Simulation summary

crystal & space group & system & theory & remark & result & experiment \\
\hline
tetragonal LaC2 & I4/mmm & at 6 GPa & SevenNet-0 (machine-learned potential) & - & volume 16.1 Å³/atom & LaC2 (I4/mmm) at ambient pressure: volume = 16.95 Å³/atom (diffraction) \\
WTi3Si2Ge2 & Pm, no. 6 & - & AM05 & - & density of states within about 0.2 eV of the Fermi level 0.545 states/eV per atom & - \\
Co3NiSi4 & R3, no. 146 & (11-20) in-plane biaxial strain of +2% & rSCAN & - & density of states within about 0.2 eV of the Fermi level 0.392 states/eV per atom & - \\
ordered Sc0.5Al0.5N & P4/mmm, no. 123 & (110) in-plane biaxial strain of +1.6% & GW (G₀W₀@PBEsol) & - & calculated band gap 1.85 eV & - \\
bismuth monotelluride & R-3m, no. 166 & (0001) in-plane biaxial strain of +0.75% & GFN1-xTB (tight binding) & doubtful: it relaxed to a cell whose proportions differ from the given one's by over 8% & volume 28.7 Å³/atom & unstrained BiTe (P-3m1): volume = 33.89 Å³/atom (diffraction) \\
TiCrN2 & P4/mmm, no. 123 & (110) in-plane biaxial strain of +2.4% & MACE-MPA-0 (machine-learned potential) & - & energy relative to the unstrained cell 11.85 meV/atom; mean in-plane stress, positive in tension 8.325 GPa & - \\
PbSnTe2 & Pmm2, no. 25 & - & r2SCAN meta-GGA & - & lowest optical phonon at the zone centre (negative if imaginary) -38.36 cm⁻¹ & - \\
alpha-LiFeO2-type lithium indium oxide & - & (001) in-plane biaxial strain of -3% & PBEsol+D3(BJ) & - & mean electron effective mass 0.28 m_e & - \\